{"formula": "Nb₂WCN₂", "sg": "P3m1", "xc": "DFT-PBEsol", "unit-cell parameter a [Å]": 2.923, "lattice parameter c [Å]": 8.564}
{"formula": "CdI2-type VTe₂", "case": "two-dimensional crystal, thickness 1 layer", "xc": "PBE+D3(BJ)", "energy of cleavage [J m⁻²]": 0.63}
{"formula": "D03 Mg₃La", "case": "Ca_La defect, 1 out of 8", "xc": "DFT-PBEsol", "remark": "doubtful", "DOS near EF (about ±0.4 eV) [states/eV per atom]": 0.507}
{"formula": "monoclinic InGaO₃", "case": "(100) facet, film 19.1 angstroms in thickness", "xc": "HSE06@PBE", "CBM depth below vacuum [eV]": 4.59}
{"formula": "Cs₂SnI₆", "sg": "Fm-3m", "case": "Ti_Sn defect, 1 out of 4", "xc": "DFT-HSE06", "calculated widest band gap in the vicinity of the Fermi level [eV]": 1.142, "calculated electronic gap between occupied and empty levels [eV]": 1.142}
{"formula": "LaSO", "sg": "Cmce", "xc": "DFT-r2SCAN", "unit-cell parameter a [Å]": 13.25, "length of lattice vector b [Å]": 5.945, "lattice parameter c [Å]": 5.940, "mass per unit volume [g/cm3]": 5.308, "average nearest-neighbor distance ⟨dNN⟩ [Å]": 2.289, "minimum interatomic distance [Å]": 2.093, "experimental value": "a = 13.215, b = 5.943, c = 5.938 Å (diffraction, on the paper's own axes)"}
{"formula": "In₅P₄As", "sg": "Imm2", "case": "(100) facet, film 8.5 angstroms in thickness", "xc": "DFT-PBE", "specific surface energy [J m⁻²]": 0.54}
{"formula": "Ba₂TaZrO₆", "sg": "P4/mmm", "case": "V_O⁰ defect (next to 2 Zr), 30-atom supercell, referenced to the pure elements", "xc": "optB88-vdW", "remark": "doubtful: it includes the strain energy of another functional's geometry", "defect formation enthalpy ΔHf [eV]": 7.03}